MgSc3Pd2 (No. 123) by DFT-r2SCAN (remark: without LO-TO splitting) -> highest phonon wavenumber at q = 0 (without LO–TO splitting) 286 cm-1
NaCaCoH6 (No. 216) by PET-OMat-S+D3(BJ) (machine-learned potential) (remark: without LO-TO splitting) -> highest phonon wavenumber at q = 0 (without LO–TO splitting) 1839 cm-1
In2Ga2AlN5 (No. 44) by DFT-PBEsol (remark: without LO-TO splitting) -> highest phonon wavenumber at q = 0 (without LO–TO splitting) 695 cm-1
Hf2ZrC2N (No. 107) by DFT-PBEsol (remark: without LO-TO splitting) -> highest phonon wavenumber at q = 0 (without LO–TO splitting) 610 cm-1
Cu3N (copper(I) nitride) (No. 221), under biaxial strain of +0.75% in the (001) plane by DFT-r2SCAN (remark: without LO-TO splitting) -> highest phonon wavenumber at q = 0 (without LO–TO splitting) 683 cm-1 [lab value: Cu3N (cubic anti-ReO3, Pm-3m): highest zone-centre phonon 629.1 cm⁻¹ (film, FTIR reflectivity and transmissivity)]
B3 aluminum antimonide, uniaxial strain ε = +2% along [110] by DFT-PBEsol (remark: without LO-TO splitting) -> highest phonon wavenumber at q = 0 (without LO–TO splitting) 311 cm-1 [lab value: unstrained AlSb (F-43m): highest zone-centre phonon 319 cm⁻¹ (infrared reststrahlen reflectivity)]
Rb2PtSe2 (No. 71), under biaxial strain of +3.6% in the (100) plane by PET-OMat-S (machine-learned potential) (remark: without LO-TO splitting) -> highest phonon wavenumber at q = 0 (without LO–TO splitting) 200 cm-1
LuScB2O6 (No. 148), +1% [0001] uniaxial strain, lateral dimensions fixed by CAM-B3LYP (remark: without LO-TO splitting) -> highest phonon wavenumber at q = 0 (without LO–TO splitting) 1262 cm-1